Calculated properties

With SCAN+rVV10, we obtain for Ag substituting for Mg in Mg2C3 (C2/m) (1 in 24) a computed widest gap near the Fermi level of 1.265 eV and a computed gap between filled and empty levels of 0.157 eV.
Calculations on Zn4BeS5 (R3m, rhombohedral) with HISS yield a computed widest gap near the Fermi level of 4.285 eV and a computed gap between filled and empty levels of 4.285 eV.
Calculations on Ge5Si7 (Pmm2, orthorhombic) with LC-ωPBE yield a computed widest gap near the Fermi level of 4.985 eV and a computed gap between filled and empty levels of 4.985 eV.
Calculations on a substitutional F impurity at the O site (site 4 of 7) in TaY3O7 (P-1, triclinic) (1 in 28) with AK13 yield a computed widest gap near the Fermi level of 2.555 eV and a computed gap between filled and empty levels of 1.572 eV.
Calculations on Ga3In2P3S3 (Pm, monoclinic) with DD-RSH-CAM yield a computed widest gap near the Fermi level of 2.415 eV and a computed gap between filled and empty levels of 2.415 eV.
Calculations on a substitutional Li impurity at the Zn site (site 4 of 4) in Zn2MgO3 (P3m1, trigonal) (1 in 16) with r2SCAN+rVV10 yield a computed widest gap near the Fermi level of 1.899 eV and a computed gap between filled and empty levels of 0.000 eV. Measurements on Zn2MgO3 (alloy, P63mc) find a band gap of 3.99 eV (film, optical transmission).
Calculations on a neutral Sb-site vacancy in B4P2AsSb (R3m, rhombohedral) (72-atom cell) with N12-SX yield a computed widest gap near the Fermi level of 0.465 eV, a computed gap between filled and empty levels of 0.465 eV, a net spin moment of the cell of 1 μB and a largest spin moment on one atom of 0.328 μB.
With AM05, we obtain for Cl substituting for S (site 3 of 3) in Ba6PtS5 (C2/m) (1 in 15) a computed widest gap near the Fermi level of 2.464 eV and a computed gap between filled and empty levels of 0.000 eV.
Calculations on Zn substituting for Ga (site 3 of 3) in Ga3Al3P4As2 (Cm) (1 in 9) with HSE06 hybrid DFT yield a computed widest gap near the Fermi level of 1.842 eV and a computed gap between filled and empty levels of 0.000 eV.
With HSE06 hybrid DFT, we obtain for a substitutional Fe impurity at the Ge site in post-perovskite magnesium metagermanate (25% Fe) (remark: doubtful: the run may have ended in a false, metastable or unconverged electronic or spin state) a computed widest gap near the Fermi level of 3.298 eV, a computed gap between filled and empty levels of 3.298 eV, a net spin moment of the cell of 2 μB and a largest spin moment on one atom of 1.883 μB. Experiment gives undoped MgGeO3 (Pbca) an optical gap of 5.68 eV (polycrystal, 295 K, diffuse reflectance).
With mBJ, we obtain for a substitutional Sb impurity at the Zn site in CdZnTe2 (R3m, rhombohedral) (1 in 7) (remark: doubtful: a missing or small moment may come from starting with too little spin, or none) a computed widest gap near the Fermi level of 1.227 eV and a computed gap between filled and empty levels of 0.000 eV.
With GW (G0W0@r2SCAN), we obtain for a substitutional Bi impurity at the Ca site in calcium monoaluminate (P2_1/m, monoclinic) (1 in 4) (remark: doubtful) a computed widest gap near the Fermi level of 2.756 eV.
With HSE06 hybrid DFT, we obtain for LiC2HO2 (P-1) a computed widest gap near the Fermi level of 4.593 eV and a computed gap between filled and empty levels of 4.593 eV.
Calculations on 3R-moly disulfide (R3m, rhombohedral) with HSE06+D3(BJ) yield a computed widest gap near the Fermi level of 1.434 eV and a computed gap between filled and empty levels of 1.434 eV.
With HSE06 hybrid DFT, we obtain for NiTeO4 (P2_1/c, monoclinic) a computed widest gap near the Fermi level of 2.628 eV, a computed gap between filled and empty levels of 2.628 eV and a largest spin moment on one atom of 1.755 μB.
With DD-r2SCANH, we obtain for a neutral S-site vacancy (site 3 of 4) in SrAs2S4 (P1, triclinic) (35-atom cell) a computed widest gap near the Fermi level of 2.542 eV and a computed gap between filled and empty levels of 2.542 eV.